Calculated properties

With r2SCAN meta-GGA, we obtain for WNi2 (Immm) a transverse sound velocity vt of the polycrystalline aggregate of 2.831 km/s and a Debye temperature ΘD from the average sound velocity of 410.8 K. With HSE12s, we obtain for NiTaSi (F-43m) an elastic tensor component C44 of 89.78 GPa, a Poisson's ratio (Voigt–Reuss–Hill average) of 0.321, a vL (polycrystal) of 5.647 km/s, a transverse sound velocity vt of the polycrystalline aggregate of 2.899 km/s and a Debye temperature ΘD from the average sound velocity of 394.6 K. Calculations on V2Ir3Ga (P4/mmm) with r2SCAN+SOC yield a DOS within ~0.2 eV of EF of 0.798 states/eV per atom. Calculations on RhAuMnHf (F-43m) (in the unit cell of HfMnRuRh) with DFT (PBEsol) yield a softest optical mode frequency at q = 0 (negative if unstable) of 114.7 cm-1. In the lab, WO2 (P21/c) shows a volume of 11.09 Å³/atom (diffraction). Calculations on WO2 (tungsten(IV) oxide) (R3m) with HSE06+D3(BJ) yield a V/N of 11.0 Å^3/atom. With r2SCAN+D3(BJ), we obtain for Mo2SSe2Te (R3m) ((0001) plane strained biaxially by +2.4%) a cell parameter a of 3.404 Å, a unit-cell parameter c of 38.57 Å, a volumetric mass density of 6.555 g/cm3, a ⟨dNN⟩ of 2.540 Å, a shortest S–X distance (X in the first shell) of 2.453 Å and a largest S–ligand distance in the first coordination shell of 2.453 Å. Calculations on Mg4LaCd (P4/mmm) with AM05 yield a V/N of 24.2 Å^3/atom. With DFT (PBEsol), we obtain for Ni7Mn (Fm-3m) a DOS within ~0.2 eV of EF of 1.245 states/eV per atom, a degree of spin polarisation around EF of -55.18 %, a Hill shear modulus of 107.4 GPa, a modulus of elasticity (Hill average) of 276.2 GPa, an elastic tensor component C11 of 302.8 GPa and an elastic tensor component C12 of 171.6 GPa. With DFT-LDA, we obtain for InCuNiPd (I-4m2) an enthalpy of formation of -0.25 eV atom⁻¹. With DFT-LDA, we obtain for Sc2SiGeSe6 (R3) (-4.5% biaxial (0001) strain at constant perpendicular cell length) a ΔE vs. the undeformed cell of 41.30 meV per atom and an avg. in-plane stress (+ = tension) of -6.942 GPa. Calculations on Na2H2I3Br (Fmm2) with BLYP yield a calculated band-gap energy of 3.09 eV. With DFT (PBEsol), we obtain for Al4CuRh3 (P4/mmm) a softest optical mode frequency at q = 0 (negative if unstable) of 94.05 cm-1.